La2SnAs4 (P-4m2); r²SCAN+rVV10; La 5d partial density of states at the Fermi level per eV per La atom 0.21; La 4f partial density of states at the Fermi level per eV per La atom 0.055; Sn 5s partial density of states at the Fermi level per eV per Sn atom 0.17; Sn 5p partial density of states at the Fermi level per eV per Sn atom 0.091; As 4s partial density of states at the Fermi level per eV per As atom 0.022; As 4p partial density of states at the Fermi level per eV per As atom 0.20
V2Ag3Sb4 (P63/mmc); r2SCAN; shortest V–Sb bond length 2.74 Å; closest Ag–Ag contact distance 2.80 Å
MgCoNiGa (F-43m); r2SCAN; shortest Co–Ga bond length 2.54 Å; shortest Mg–Co bond length 2.54 Å; shortest Mg–Ni bond length 2.54 Å
Pb3TeO4I2 (Amm2); r2SCAN; splitting of the top two valence bands 0.10 eV
Cs2RhBr5 (I4mm); r²SCAN+rVV10; me* (DOS) 1.0 m0; effective density of states for electrons at T = 300 K 2.6e+19 per cm³; CB1–CB2 separation 1.54 eV; hole effective mass mh* 8.3 m0; mdh* 14 m0; effective valence band density of states (300 K) 1.4e+21 per cm³
pyrostilpnite silver orthothioantimonite; r2SCAN; elastic constant C11 34.5 GPa; elastic constant C12 23.0 GPa; elastic constant C13 25.2 GPa; elastic constant C22 46.3 GPa; elastic constant C23 23.0 GPa; elastic constant C33 44.4 GPa
Ag8Au2Zn (C2/m); r2SCAN; 4d orbital population per Ag atom (occupied states) 9.9; EF-referenced center of mass of the occupied Ag 4d partial DOS -4.82 eV; 5d orbital population per Au atom (occupied states) 9.8; EF-referenced center of mass of the occupied Au 5d partial DOS -4.32 eV; 3d orbital population per Zn atom (occupied states) 10; EF-referenced center of mass of the occupied Zn 3d partial DOS -7.68 eV
Ti4Mn2In5 (P2/m); r2SCAN; bulk modulus 83 GPa
Cu2RhSn (P4/mmm); r2SCAN; Cu 3d partial density of states at the Fermi level per eV per Cu atom 0.18; Rh 4d partial density of states at the Fermi level per eV per Rh atom 0.93; Sn 5s partial density of states at the Fermi level per eV per Sn atom 0.045; Sn 5p partial density of states at the Fermi level per eV per Sn atom 0.63
Tb2HfS5 (Pnma); r2SCAN; avg. Bader charge (Tb) 1.96 e; avg. Bader charge (Hf) 2.25 e; avg. Bader charge (S) -1.23 e
FeB-type NdPt; r2SCAN; enthalpy of formation -1.25 eV per atom [expt.: formation enthalpy -208.8 kJ/mol (direct synthesis calorimetry at 1477 K)]
Cu3(OH)2F4 (P21/c); r²SCAN+U; enthalpy of formation -1.51 eV per atom
Mg2Pt3Ge (P63/mmc); r2SCAN; G-modulus 56.8 GPa; Young's modulus 152 GPa; ν 0.34; mass per unit volume 11.8 g/cm3; modulus of hydrostatic compression 158 GPa; universal elastic anisotropy (AU) 2.6
ordered LaSb0.25As0.5P0.25 (P2/m); r²SCAN+rVV10; computed band gap 0.00 eV
Hg2AsCl2 (C2/m); r²SCAN+rVV10; splitting of the top two valence bands 0.20 eV
MgHfB4 (Immm); r2SCAN; ⟨ε2^inter⟩ (800–2500 nm) 11
C14H30CuN8O2S2 (P-1); r²SCAN+rVV10; computed band gap 1.48 eV
ordered RbI0.5Br0.25Cl0.25 (P2/m); r²SCAN+rVV10; me* (⊥ ab) 0.36 m0; electron effective mass along [100] 0.39 m0; electron m* (∥ b) 0.39 m0
La4RuAg2 (C2/m); r2SCAN; intensity reflection coefficient at 450 nm 52 %; intensity reflection coefficient at 550 nm 52 %; intensity reflection coefficient at 633 nm 54 %; intensity reflection coefficient at 650 nm 55 %
chalcopyrite GaAs0.5P0.5 (I-42d); r2SCAN; bulk modulus 80 GPa
HfZr2Mn8Al (P3m1); r2SCAN; Fermi-level density of states 0.65 per eV per atom
La4Mg7Ge6 (C2/m); r2SCAN; elastic constant C46 -4.9 GPa
NaSrYBr6 (P-31c); r²SCAN+rVV10; magnitude of CQ(Sr) 14.4 MHz; Sr NQR frequency ν_NQR (highest line) 2.39 MHz; EFG tensor eigenvalue Vzz for Y 0.33 ×10²¹ V/m²; EFG asymmetry parameter η at the Y site 0.00; EFG tensor eigenvalue Vzz for Br -10.0 ×10²¹ V/m²; EFG asymmetry parameter η at the Br site 0.76
Tl2Cd3F8 (C2/m); r²SCAN shifted to the HSE06 gap; long-wavelength refractive index 1.65; electronic part of the relative permittivity (εel) 2.71; n at 589 nm 1.68; optical anisotropy Δn in the long-wavelength limit 0.006; birefringence at a wavelength of 589 nm 0.007; Abbe coefficient 30
CaBiCrO5 (P21/c); r²SCAN+U; EFG tensor eigenvalue Vzz for Ca -2.18 ×10²¹ V/m²; EFG asymmetry parameter η at the Ca site 0.50; magnitude of CQ(Ca) 2.15 MHz; Ca NQR frequency ν_NQR (highest line) 0.450 MHz; EFG tensor eigenvalue Vzz for Bi -63.5 ×10²¹ V/m²; EFG asymmetry parameter η at the Bi site 0.31
Ba2ThBe2As4 (C2/m); r²SCAN+rVV10; computed min. direct gap (incl. SOC) 0.70 eV
K2HgSiTe4 (I-42m); r²SCAN with spin–orbit coupling; energy separation of the spin-split valence bands 0.00 meV; spin splitting of the conduction band 0.00 meV; spin-splitting parameter α of the conduction band 0.19 eV Å
Fe3V(PO4)4 (Pm); r²SCAN+U; shortest P–O bond length 1.51 Å; shortest Fe–O bond length 1.92 Å; shortest V–O bond length 1.92 Å
Ta4Pt5Ge5 (I-4); r²SCAN with spin–orbit coupling; energy separation of the spin-split valence bands 18 meV; spin splitting of the conduction band 13 meV; spin-splitting parameter α of the conduction band 0.21 eV Å
MgIrAs (Pnma); r2SCAN; (ρλ)_max (worst transport axis) 34.0 ×10⁻¹⁶ Ω m²
CsKVS3 (C2/m); HSE06; computed band gap 1.98 eV
LaCoAl4 (Cmcm); r2SCAN; magnitude of CQ(Co) 13.6 MHz; Co NQR frequency ν_NQR (highest line) 2.91 MHz